Simulation summary

Compound  Symmetry  System  Method  Remark  Result  measured
LaTiAlGe2  I-4m2  neutral Al-on-La antisite, 25-atom cell, from the pure elements  rVV10  doubtful: it includes the strain energy of another functional's geometry  defect formation energy 3.29 eV  -
Ba2F2BrI  P4mm  S substituting for Br, 1 in 4  GGA-PBEsol  -  net spin moment of the cell 1 μB  -
Ru₄RhNi  P3m1  -  r²SCAN  -  volume 13.1 Å³ per atom  -
La₂PdSi₃  P6/mmm  arsenic substituting for silicon, substitution level 1/12  r²SCAN  -  density of states within about 0.4 eV of the Fermi level 0.389 states/eV per atom  -
NpB₂C  R3̄m  phosphorus substituting for boron, substitution level 1/12  SevenNet-l3i5 (machine-learned potential)  -  substitution energy 0.09 eV  -
Hf₂ZrTiTe₈  -  free-standing 2D crystal  r²SCAN  -  lattice constant a 3.965 Å; lattice constant b 13.71 Å; height between the outermost atoms 3.544 Å  -
Mg2AgAlSe4  I-42m  -  GGA-PBEsol  -  bulk modulus 54 GPa  -
trigonal GdH₃  -  -  SOGGA  -  density of states within about 0.4 eV of the Fermi level 0.024 states/eV per atom; largest spin moment on one atom 6.804 μB  -
YFeF₆  Fm3̄m  (001) surface plane, d_slab = 8.2 Å  HISS  -  largest spin moment on one atom 4.169 μB  -
BaFeNiP₂  C2  neutral iron-site vacancy, 30 atoms/cell  HSE  -  density of states within about 0.4 eV of the Fermi level 0.323 states/eV per atom; spin polarisation near the Fermi level -5.79 %; net spin moment of the cell 1.125 μB; largest spin moment on one atom 2.986 μB  -
Ti₃Co₂Ga₃  P6̄2m  (101̄0) surface plane, d_slab = 5.7 Å  GGA-PBEsol  -  surface energy 2.47 J/m²  -
Hf5CdSi4  Imma  far pair  GGA-PBEsol  -  density of states within about 0.4 eV of the Fermi level 0.532 states/eV per atom; interaction energy of the pair (negative for attraction) 0.409 eV  -
Rb₂WClBr₅  I4mm  -  r²SCAN  -  volume 31.6 Å³ per atom  -
gamma-CsPbI₃  -  -  r²SCAN  -  volume 46.6 Å³ per atom  volume = 44.39 Å³/atom (293 K, diffraction)
Sc₂CoSi₂  C2/m  neutral scandium-site vacancy (6-fold site), 30-atom supercell, referenced to the pure elements  r2SCAN+rVV10  -  defect formation energy 3.32 eV  -
GaAl₄P₄As  Cm  -  GGA-PBEsol  without LO-TO splitting  top optical phonon 435 cm⁻¹  -
Sc₂In₃Ga₃N₈  P3m1  -  HSE  -  lattice constant a 3.397 Å; lattice constant c 21.82 Å  -
1T-TiSSe  -  free-standing 2D crystal, 3-layer slab  r2SCAN+D3(BJ)  -  density of states within about 0.2 eV of the Fermi level 0.183 states/eV per atom  -
Hf₂ZrMo₃N₆  P6̄2m  (101̄0) surface plane, d_slab = 8.8 Å  HSE  -  work function 4.17 eV  -
Li₂PdBr₆  P3̄1m  neutral hydrogen in an interstitial position, 27-atom supercell, referenced to the pure elements  vdW-DF3-opt1  doubtful  defect formation energy 0.20 eV  -
FePd₂Pt₂  Cm  -  MACE-MPA-0 (machine-learned potential)  -  shear modulus (Hill average) 71.83 GPa; Young's modulus (Hill average) 192.6 GPa; highest zone-centre vibration of the computed cell 188.0 cm⁻¹; energy of mixing from FePt4 and FePd4 in the I4/m structure -8.833 meV/atom; Poisson's ratio (Hill average) 0.341; longitudinal speed of sound in a polycrystal 4.508 km/s  -
InSb-IV  Cmcm  niobium substituting for indium (site 1 of 2), substitution level 1/12  r²SCAN  doubtful: a missing or small moment may come from starting with too little spin, or none  substitution energy 1.64 eV  -
ScAu₄Zn₃  P4/mmm  neutral zinc-site vacancy (site 3 of 3), 32 atoms/cell  r²SCAN  -  mean outward shift of the defect site's first shell of neighbours -0.086 Å; largest shift of a host atom 0.086 Å  -
Zr₂VCu₃  R3̄m  -  HSE  -  elastic constant C13 69.04 GPa; elastic constant C33 179.3 GPa; elastic constant C44 42.86 GPa; highest zone-centre vibration of the computed cell 279.1 cm⁻¹; largest spin moment on one atom 2.555 μB; Poisson's ratio (Hill average) 0.365  -